Task: estimate the DFT (r2SCAN) result for HgGa₂S₄ (Ama2, #40).
Answer: V/N 23.0 Å3/atom
Experimentally, HgGa2S4 (I-4) has a volume of 22.21 Å³/atom (diffraction).

Q: What does DFT-PBEsol give for 4H diamond (C) (P6₃/mmc, #194) (+1.6% [0001] uniaxial strain, lateral dimensions fixed)?
A: The ⟨dNN⟩ is 1.540 Å, the shortest center-to-vertex distance in the C coordination polyhedron is 1.540 Å and the distance from C to its farthest first-shell neighbor is 1.587 Å.

Task: estimate the DFT-PBEsol result for Ag₃VO₄ (C2/c, #15) (under biaxial strain of +3% in the (001) plane).
Answer: V/N 14.4 Å3/atom
In the lab, unstrained Ag3VO4 (C2/c) shows a volume of 14.58 Å³/atom (100 K, diffraction).

Q: What does DFT (LDA) give for cubic SrSnO₃ (under an applied pressure of 8 GPa)?
A: The electron band mass is 0.23 m_e.

Task: estimate the SevenNet-0 (machine-learned potential) result for Zr₂TaNbN₄ (Pmm2, #25).
Answer: ΔHf -1.37 eV per atom

Task: estimate the DFT-PBEsol result for ScInN2 (R-3m) (+3% uniaxial strain along [0001], other dimensions held) (remark: doubtful).
Answer: electron band mass 0.61 m_e

Task: estimate the DFT (r2SCAN) result for SiGe₂N₄ (P2₁/m, #11) (under biaxial strain of +1% in the (001) plane).
Answer: V/N 11.8 Å3/atom

Task: estimate the DFT-PBE result for SnGeO₄ (Pmn2₁, #31) (sheared by +3.38% between the [001] and [100] axes).
Answer: elastic strain energy 3.646 meV atom⁻¹ and tangential stress 3.078 GPa

Q: What does revPBE give for Si₂GeSn (P-4m2, #115) (under biaxial strain of -1% in the (001) plane) (remark: without LO-TO splitting)?
A: The highest optical phonon frequency at Γ is 370 cm^-1.

Task: estimate the DFT-PBE result for Ag₃AsS₃ (R3c, #161) (-3.6% biaxial strain in (0001), no Poisson relaxation).
Answer: hole eff. mass (directional harmonic avg.) 0.539 m_e, elastic strain energy 13.00 meV atom⁻¹ and average in-plane stress (tensile positive) -2.592 GPa

Q: What does DFT (LDA) give for Cs₂HfPCl (P-6m2, #187)?
A: The V/N is 36.4 Å3/atom.

Q: What does DFT-PBE give for TaAs2 (I4/mmm)?
A: The minimum optical phonon frequency ω_min at the Γ point (imaginary modes negative) is 155.5 cm^-1.

Task: estimate the SCAN result for GeSi₂O₆ (C2, #5).
Answer: calculated minimum direct band gap 5.575 eV

Q: What does DFT-PBEsol give for In2GaAlP4 (I-4)?
A: The V/N is 22.6 Å3/atom.

Q: What does MACE-MPA-0 (machine-learned potential) give for Ti₃CoSi₄ (Pm, #6)?
A: The bulk modulus is 145 GPa.

Task: estimate the MACE-MPA-0 (machine-learned potential) result for Nb₄P₂O (P-6m2, #187).
Answer: V/N 15.3 Å3/atom

Q: What does optB88-vdW give for AgAl5S8 (F-43m) (at 12 GPa)?
A: The hole eff. mass (directional harmonic avg.) is 0.923 m_e.

Task: estimate the DFT (LDA) result for Ge₃SiO₈ (P2/m, #10) (under biaxial strain of +2% in the (100) plane).
Answer: electron band mass 0.27 m_e

Task: estimate the SevenNet-0 (machine-learned potential) result for MoRhCo₂ (P3m1, #156).
Answer: V/N 13.1 Å3/atom

Task: estimate the LAK result for WGeSi (Amm2, #38) (under uniaxial strain of +2% in the [010] direction).
Answer: calculated Eg 0.00 eV

Q: What does PET-OMat-S (machine-learned potential) give for FeCo₂Pt (Pmmm, #47)?
A: The V/N is 12.4 Å3/atom.

Task: estimate the DFT-PBE result for Li6CS (P-6m2) (+3% biaxial strain in the (0001) plane, other dimensions held).
Answer: electronic density of states near the Fermi level (within about 0.2 eV) 0.096 states/eV per atom, elastic strain energy 7.038 meV atom⁻¹ and average in-plane stress (tensile positive) 3.010 GPa

Q: What does hybrid DFT (HSE06) give for cubic perovskite PbSnO3 (Pm-3m)?
A: The calculated minimum direct band gap is 3.805 eV.
Measurements on PbSnO3 (Fd-3m) find a band gap of 2.8 eV (powder, UV-vis diffuse reflectance).

Task: estimate the TPSS result for Hf₂Zr₃O₁₀ (R-3m, #166).
Answer: V/N 11.0 Å3/atom

Q: What does PBE0@PBE give for Zr₃HfO₈ (I-42m, #121)?
A: The calculated minimum direct band gap is 6.927 eV.

Task: estimate the hybrid DFT (HSE06) result for Cd₄SSe₂Te (P3m1, #156) (under biaxial strain of +0.5% in the (0001) plane).
Answer: calculated Eg 0.66 eV

Q: What does GLLB-SC give for Sn₂HfS₆ (P-3m1, #164) (-3% biaxial strain in (0001), no Poisson relaxation)?
A: The hole eff. mass (directional harmonic avg.) is 0.431 m_e.

Task: estimate the DFT (r2SCAN) result for In₈P₃As₅ (Pm, #6) (+2% biaxial strain in (001), no Poisson relaxation).
Answer: ⟨dNN⟩ 2.620 Å, shortest center-to-vertex distance in the As coordination polyhedron 2.651 Å and distance from As to its farthest first-shell neighbor 2.686 Å

Task: estimate the DFT-PBE result for rutile ZnF₂ (P4₂/mnm, #136) (under uniaxial strain of -1.5% in the [001] direction).
Answer: mean ε_trans 0.635 %

Q: What does PET-OMat-S (machine-learned potential) give for WAs₂ (C2/m, #12) (under uniaxial strain of -1.5% in the [100] direction)?
A: The elastic strain energy is 2.472 meV atom⁻¹ and the σ (uniaxial, tension positive) is -3.095 GPa.

Q: What does DFT (r2SCAN) give for HfTi₂Nb₂N₅ (R3m, #160) (under uniaxial strain of -3% in the [11-20] direction)?
A: The electronic density of states near the Fermi level (within about 0.2 eV) is 0.371 states/eV per atom, the elastic strain energy is 12.42 meV atom⁻¹ and the σ (uniaxial, tension positive) is -12.23 GPa.

Q: What does DFT-PBE give for AlTaO₄ (Cmmm, #65)?
A: The E − E(C2/m) is 66.80 meV atom⁻¹.